Simulation summary

At the r2SCAN level, NiCu<sub>6</sub>Al<sub>8</sub> (#221) shows an average volume per atom of 13.3 Å3/atom.

At the r2SCAN level, Na<sub>2</sub>BiNbO<sub>6</sub> (#146) shows an average volume per atom of 13.6 Å3/atom.

According to HSE06+D3, PbIBr (lead bromoiodide) (#29) has an average volume per atom of 34.4 Å3/atom.

According to r2SCAN, inverse Heusler Fe<sub>2</sub>CoSi has an average volume per atom of 10.8 Å3/atom.

According to r2SCAN+U, La3NiAlO7 (P63) has an average volume per atom of 13.8 Å3/atom.

According to r2SCAN, La<sub>2</sub>InGe<sub>2</sub> (#127) has an average volume per atom of 26.6 Å3/atom.

According to r2SCAN, CoOs<sub>2</sub>Au<sub>3</sub>Al<sub>4</sub> (#129) has an average volume per atom of 14.3 Å3/atom.

According to r2SCAN, Lu2MnMo2O12 (Pbcn) has an average volume per atom of 19.1 Å3/atom.

At the HSE06+D3 level, Bi<sub>3</sub>Al<sub>3</sub>W<sub>2</sub>S<sub>13</sub> (#149) shows an average volume per atom of 21.5 Å3/atom.

According to r2SCAN, Ba2Cu3Ag14 (R-3m) has an average volume per atom of 19.4 Å3/atom.

According to r2SCAN, Cr3Si-type trimolybdenum silicide has an average volume per atom of 14.6 Å3/atom. Measurements on it find a volume of 14.58 Å³/atom (diffraction).

According to HSE06, brookite (titanium(IV) oxide) has an average volume per atom of 10.6 Å3/atom. Experimentally, it has a volume of 10.72 Å³/atom (diffraction).

At the HSE06 level, Cs3InO3 (P21/c) shows an average volume per atom of 25.7 Å3/atom.

According to r2SCAN, Zr4C2SCl3 (P-3m1) has an average volume per atom of 19.0 Å3/atom.

According to r2SCAN, NaLi<sub>3</sub>Mg<sub>4</sub>Sb<sub>4</sub>O<sub>16</sub> (#5) has an average volume per atom of 11.5 Å3/atom.

According to r2SCAN+rVV10, Bi2Pd5Te6Br2 (P-3m1) has an average volume per atom of 25.3 Å3/atom.